{"formula": "2H-AlN", "case": "(10-10) surface, 8.1-Å-thick slab", "xc": "DFT (PBE)", "calculated direct gap Eg,dir [eV]": 2.591, "lab value": "bulk AlN (2H, P63mc): band gap 6.2 eV (direct)"}
{"formula": "InAlS3", "sg": "No. 148", "xc": "DFT-LDA", "calculated direct gap Eg,dir [eV]": 1.253}
{"formula": "NaSi2N3", "sg": "No. 36", "case": "(1 1 0) surface, 9.5-Å-thick slab", "xc": "HSE06@PBE", "calculated direct gap Eg,dir [eV]": 4.502}
{"formula": "Sn4S5Se3", "sg": "Pm", "xc": "LAK", "calculated direct gap Eg,dir [eV]": 1.436, "lab value": "SnS1.25Se0.75 (alloy, P-3m1): optical gap 1.71 eV (300 K, piezoreflectance)"}
{"formula": "AgCuCl2", "sg": "No. 156", "case": "(11-20) surface, 7.9-Å-thick slab", "xc": "DFT (PBEsol)", "calculated direct gap Eg,dir [eV]": 1.322}
{"formula": "periclase (MgO)", "case": "(0 0 1) surface, 12.7-Å-thick slab", "xc": "HSE06 hybrid DFT", "calculated direct gap Eg,dir [eV]": 4.955, "lab value": "bulk MgO (Fm-3m): band gap 7.8 eV (direct)"}
{"formula": "GeSi2N4", "sg": "No. 11", "xc": "HSE06@PBE", "calculated direct gap Eg,dir [eV]": 5.017}
{"formula": "GaAl2N3", "sg": "No. 164", "case": "(11-20) surface, 5.8-Å-thick slab", "xc": "DFT (PBEsol)", "calculated direct gap Eg,dir [eV]": 0.219, "lab value": "GaAl2N3 (alloy, P63mc): band gap 4.87 eV (film, optical transmittance and reflectance)"}
{"formula": "Ge2ScSbTe5", "sg": "No. 8", "xc": "HSE06 hybrid DFT", "calculated direct gap Eg,dir [eV]": 0.911}
{"formula": "V2O5", "sg": "No. 59", "case": "(0 1 0) surface, 5.8-Å-thick slab", "xc": "r2SCAN meta-GGA", "calculated direct gap Eg,dir [eV]": 1.872, "lab value": "bulk V2O5 (Pmmn): smallest direct gap 2.3 eV (powder, diffuse reflectance)"}
{"formula": "In2GaP3", "sg": "I-4m2", "case": "(100) surface, 8.2 Å film", "xc": "HSE06@PBE", "calculated direct gap Eg,dir [eV]": 1.903}
{"formula": "GeSb2Se2Te2", "sg": "No. 160", "xc": "rVV10", "calculated direct gap Eg,dir [eV]": 0.412}
{"formula": "SrMg2FeH8", "sg": "No. 164", "xc": "HSE06 hybrid DFT", "calculated direct gap Eg,dir [eV]": 3.949}
{"formula": "WMoSe4", "sg": "Pmma", "xc": "DFT-LDA", "calculated direct gap Eg,dir [eV]": 1.016, "lab value": "WMoSe4 (alloy, P63/mmc): smallest direct gap 1.56 eV (optical absorption at room temperature)"}
{"formula": "HfO2", "sg": "P42/nmc", "xc": "DFT (PBE)", "calculated direct gap Eg,dir [eV]": 4.820, "lab value": "HfO2 (monoclinic, P21/c): smallest direct gap 5.61 eV (powder, 300 K, diffuse reflectance)"}
{"formula": "CsCl-type TlI", "sg": "No. 221", "case": "(1 1 0) surface, 5.9-Å-thick slab", "xc": "HSE06@PBE", "calculated direct gap Eg,dir [eV]": 3.014, "lab value": "bulk TlI (Cmcm): band gap 2.87 eV (single crystal, 2 K, polarised reflectance)"}
{"formula": "Sb2S3", "sg": "No. 166", "case": "2D form, 1-layer", "xc": "r2SCAN+rVV10", "calculated direct gap Eg,dir [eV]": 1.143, "lab value": "bulk Sb2S3 (Pnma): smallest direct gap 1.72 eV (single crystal, direct, optical absorption)"}
{"formula": "orthorhombic MgSiN2", "sg": "No. 33", "case": "(1 0 0) surface, 13.3-Å-thick slab", "xc": "DFT (PBE)", "calculated direct gap Eg,dir [eV]": 2.286, "lab value": "MgSiN2 (Pna21): smallest direct gap 6.35 eV (film, optical transmittance)"}
{"formula": "MoSTe", "sg": "No. 160", "case": "2D form, number of layers: 2", "xc": "DFT-LDA", "remark": "doubtful: the gap is so narrow that the bands may be crossed or inverted", "calculated direct gap Eg,dir [eV]": 0.518}
{"formula": "Ca3CdO4", "sg": "No. 123", "xc": "HSE06 hybrid DFT", "calculated direct gap Eg,dir [eV]": 3.699}
{"formula": "WMoS2Se2", "sg": "No. 8", "xc": "r2SCAN+rVV10", "calculated direct gap Eg,dir [eV]": 1.475, "lab value": "WMoS2Se2 (alloy, P63/mmc): optical gap 1.74 eV (nanostructure, UV-Vis absorbance)"}
{"formula": "Ba3P4", "sg": "Fdd2", "xc": "HSE06@PBE", "calculated direct gap Eg,dir [eV]": 1.081}
{"formula": "FeAsS", "sg": "No. 14", "case": "(0 1 0) surface, 5.6-Å-thick slab", "xc": "HSE06 hybrid DFT", "remark": "doubtful", "calculated direct gap Eg,dir [eV]": 1.407, "lab value": "bulk FeAsS (P21/c): band gap 0.78 eV"}
{"formula": "Sb4SSe3Te2", "sg": "No. 8", "case": "2D form, number of layers: 2", "xc": "HSE06@PBE", "calculated direct gap Eg,dir [eV]": 0.652}